formula; space group; case; method; bulk resistivity at room temperature [μΩ-cm]; lab value
Au7Sn; Fm-3m, #225; -; PBEsol; 18.2; -
Ta3W2Mo; P4/mmm, #123; -; PBEsol; 5.4; -
Ca2Li3Ga; Cm, #8; cell parameters taken from Ca2Au3Ga; r2SCAN; 93.5; -
YIn3; P63/mmc, #194; -; PBEsol; 33.0; YIn3 (Pm-3m): resistivity 8 μΩ cm (single crystal, 295 K, four-wire resistance)